We ran DFT (PBE) on W3Ge2Si4 (No. 42) (-0.8% isotropic strain within the (010) plane) and found that its calculated band gap is 0.00 eV.

When a two-dimensional (2D) nanosheet of CuAlI4 is calculated with PBE+D3(BJ), the EA is 4.25 eV.

When CsGeI2Br (No. 47) (+1.6% isotropic strain within the (001) plane) is calculated with DFT (PBE), the volume is 41.7 A^3/atom.

We ran vdW-DF-C09 on Rb2Se3 (No. 36) and found that its volume is 32.1 A^3/atom. Measurements on it find a volume of 34.02 Å³/atom (diffraction).

We ran DFT (PBE) on magnesium silicon arsenide (No. 166) (+3% isotropic strain within the (0001) plane) (remark: without LO-TO splitting) and found that its highest optical phonon frequency at Γ is 278 cm⁻¹.

We ran DFT (PBE) on lanthanum scandate (No. 156) and found that its orientationally averaged effective hole mass (harmonic average) is 1.928 mₑ.

We ran PBE+D3(BJ) on Cs2Ag2Br3Cl3 (Fmm2) and found that its volume is 30.0 A^3/atom.

When PdNi3In2 (No. 187) is calculated with DFT (PBE) (remark: doubtful: it includes the strain energy of another functional's geometry), the E_form is -0.07 eV per atom.

When Sn3TiS2Se6 (P-3m1) is calculated with hybrid DFT (HSE06), the calculated band gap is 0.69 eV.

We ran DFT (r2SCAN) on MgCd2ZnSe4 (No. 38) and found that its a-axis lattice constant is 4.213 angstrom, its b lattice parameter is 8.439 angstrom, its c lattice constant is 11.96 angstrom, its density ρ is 4.925 g cm⁻³ and its average nearest-neighbor distance ⟨dNN⟩ is 2.535 angstrom.

We ran DFT-LDA on CdNiCl4 (No. 12) ([010] axis strained uniaxially by +1.2%) and found that its largest local magnetic moment (spin contribution) is 1.376 Bohr magnetons, its E_strain is 0.661 meV/atom and its uniaxial stress σ (positive in tension) is 0.868 GPa.

When Y2CH2 (I-4m2) is calculated with DFT (PBEsol) (remark: doubtful: the cell is unstable against strain in DFT), the elastic stiffness c11 is 84.49 GPa, the elastic stiffness c12 is 20.49 GPa, the elastic stiffness c13 is 35.47 GPa, the elastic stiffness c33 is 96.08 GPa and the elastic stiffness c44 is -32.65 GPa.